Simulation summary

Experimentally, NbS2Cl2 (C2/m) has a = 6.278, b = 11.091, c = 6.693 Å (crystal structure determination, on the paper's own axes) and a density of 3.45 g/cm³ (monoclinic, X-ray density). NbS2Cl2 in C2/m, monoclinic was studied in PBE+D3(BJ), where its cell length a equals 6.198 Å, its unit cell dimension b equals 11.07 Å, its length of lattice vector c equals 6.566 Å, its density equals 3.597 g/cm^3, its average distance from each atom to its closest neighbor equals 2.327 Å and its β (conventional cell) equals 110.9 °.
A magnesium atom occupying a gallium lattice site (MgGa) (3-fold site) in GaAlNAs in P3m1, trigonal (12.5% Mg doping) was studied in GGA-PBE, where its cell length a equals 3.591 Å, its length of lattice vector c equals 12.11 Å, its average distance from the dopant site to its 3 nearest neighbors equals 2.216 Å and its relative change in mean atomic volume equals 0.018 %.